cuprite-type Ag2O (Pn-3m): calculated and measured properties

Debye temperature. Calculations give 91.82 K with MACE-MPA-0 (machine-learned potential) and 61.57 K with DFT (PBE). In the lab it is 90 K.

Lattice constant a. Calculations give 4.639 Å with DFT (LDA). In the lab it is 4.73 Å (cuprite type) and 4.74 Å (C3 (cuprite type), diffraction).

Band gap. Calculations give 0.24 eV with DFT (r2SCAN), 1.09 eV with GW (G0W0@LDA), 1.28 eV with hybrid DFT (HSE06), 1.02 eV with GW (G0W0@PBE), 1.06 eV with HSE03, 1.22 eV with HSE06@PBE, 1.29 eV with HSE06+D3(BJ)-ATM and 0.24 eV with r²SCAN+rVV10. Experiment gives 1.46 eV.

Formation energy. Calculations give -0.113 eV/atom with SevenNet-0 (machine-learned potential) and -0.149 eV/atom with DFT (r2SCAN). In the lab it is -31 kJ/mol, or -0.107 eV/atom (formation enthalpy, 298 K, Kubaschewski thermochemical tables).

Volume. Calculations give 17.94 Å³/atom with rev-vdW-DF2, 17.42 Å³/atom with PET-OMAD-S (machine-learned potential), 16.64 Å³/atom with DFT (LDA), 18.82 Å³/atom with MACE-MPA-0 (machine-learned potential), 17.31 Å³/atom with DFT (PBEsol), 17.66 Å³/atom with WC, 18.93 Å³/atom with SevenNet-l3i5 (machine-learned potential), 18.87 Å³/atom with SevenNet-0 (machine-learned potential), 18.77 Å³/atom with DFT (PBE), 17.91 Å³/atom with DFT (r2SCAN) and 17.62 Å³/atom with r²SCAN+rVV10. Measurements give 17.50 Å³/atom (diffraction) and 17.98 Å³/atom (diffraction).

Density. Calculations give 7.707 g/cm³ with DFT (LDA). Experiment gives 7143 kg/m³, or 7.143 g/cm³ (290 K), 7.2 g/cm³ (cubic, 298 K) and 7.14 g/cm³ (298 K).